First-principles data

PBEsol run on SSn (#62), biaxially strained by -2.4% in the (010) plane finished: energy relative to the unstrained cell = 5.918 meV/atom, mean in-plane stress, positive in tension = -1.726 GPa
WC run on N4Sn3 (#220) (remark: doubtful: it includes the strain energy of another functional's geometry) finished: energy relative to the P31c structure = -25.54 meV/atom
GW (G0W0@PBE) run on smithsonite (CO3Zn) finished: calculated band gap = 6.24 eV
PBEsol run on Na2NbO6Ta (#225), under 12 GPa pressure finished: volume = 11.6 Å³ per atom
GLLB-SC run on BaBi2Ca2 (#164) finished: calculated smallest direct gap = 2.483 eV
PBE run on MgCu2-type Al2Sc, under 6 GPa pressure finished: density of states within about 0.2 eV of the Fermi level = 0.591 states/eV per atom
PBE+D3(BJ) run on SrHgPBr (Pmm2), -2% uniaxial strain along [010] (remark: doubtful) finished: mean electronic relative permittivity = 8.078, long-wavelength refractive index (mean over directions) = 2.842
PET-OMAD-S (machine-learned potential) run on Ca2Mg3Si (#166) finished: volume = 24.3 Å³ per atom
LDA run on face-centered cubic Pt finished: bulk modulus = 301 GPa [measured: bulk modulus 273 GPa (300 K, isothermal, fitted with high-temperature data, X-ray diffraction compression)]
PET-OMat-S (machine-learned potential) run on Ru2TaTi (#123) (remark: without LO-TO splitting) finished: top optical phonon = 270 cm⁻¹
PBE run on ClFSn (#129) finished: lowest optical phonon at the zone centre (negative if imaginary) = -72.97 cm⁻¹
PBEsol run on NiAs-type CrTe finished: net moment = 1.69 μB per atom [measured: saturation moment per atom 1.2 μB (hexagonal pyrrhotite structure, 0 K)]
PBE run on CaCu2S4Sr (#123) (remark: doubtful) finished: density of states within about 0.2 eV of the Fermi level = 0.285 states/eV per atom
PBE run on AlGa2InP4 (#6), uniaxially strained by +1% along [001] finished: calculated smallest direct gap = 1.214 eV
PBEsol run on ScCu2AlO4 (C2/m), +1.5% biaxial strain in the (001) plane, other dimensions held (remark: doubtful) finished: hole mass (harmonic mean over directions) = 5.210 m_e, energy relative to the unstrained cell = 6.243 meV/atom
SevenNet-l3i5 (machine-learned potential) run on AgCu3Ni2Sn2 (#6), biaxially strained by +1% in the (001) plane finished: volume = 14.8 Å³ per atom
PBE run on Hf3S8Ti (#25) (remark: without LO-TO splitting) finished: top optical phonon = 382 cm⁻¹
PBE run on InSSeTl (#123), under 2 GPa pressure finished: density of states within about 0.2 eV of the Fermi level = 0.472 states/eV per atom, mean Fermi velocity = 7.581 10⁵ m/s
PBE+D3(BJ) run on ReS4Ti (#187), same cell size and shape as WReS4 finished: mean distance to the nearest neighbour = 2.391 Å, mean distance from the Ti site to its 6 nearest neighbours = 2.390 Å
r2SCAN run on Al2GaN4Sc (#6) finished: volume = 11.6 Å³ per atom
PW91 run on FeNi3 (#65) finished: net moment = 1.17 μB per atom [measured: FeNi3 (Pm-3m): saturation moment per atom 1.183 μB (magnetic induction)]
r2SCAN run on Ag2Cr6NaO12 (#147) finished: largest spin moment on one atom = 2.690 μB
LAK run on GaO6TaTi (#102) (remark: doubtful: it includes the strain energy of another functional's geometry) finished: energy of formation = -3.00 eV per atom
GFN1-xTB (tight binding) run on GeSi (#11), biaxially strained by +2% in the (001) plane finished: energy relative to the unstrained cell = 8.366 meV/atom, mean in-plane stress, positive in tension = 2.826 GPa
r²SCAN+rVV10 run on CaO2Zn (#160) finished: calculated band gap = 1.92 eV
PBE run on zinc-blende AlAs (F-43m) (remark: without LO-TO splitting) finished: top optical phonon = 346 cm⁻¹ [measured: highest zone-centre phonon 363 cm⁻¹ (zinc blende, Raman)]
PBEsol run on Se4TiZr, atomically thin sheet, same cell size and shape as HfZrSe4 finished: ionization potential = 5.46 eV
GW (G0W0@PBE) run on AlGaN2 (#156) finished: calculated smallest direct gap = 4.063 eV
PET-MAD-S 1.6 (machine-learned potential) run on BaHfO6SnSr (#131), biaxially strained by -3% in the (001) plane finished: volume = 13.4 Å³ per atom
PBEsol run on CsMnP (#129), ferromagnetic (001) sheets with alternating magnetization finished: density of states within about 0.4 eV of the Fermi level = 0.840 states/eV per atom, largest spin moment on one atom = 1.546 μB, energy relative to the ferromagnetic start = 4.33 meV per Mn atom [measured: CsMnP (P4/nmm): ordered moment 3.55 μB (for Mn, at 5 K, by neutron diffraction, on a powder)]
PBE run on CdTe2Zn (#156), under 6 GPa pressure finished: volume = 28.9 Å³ per atom
PBE+U run on B2O6Rb2V (#166) finished: energy of formation = -2.55 eV per atom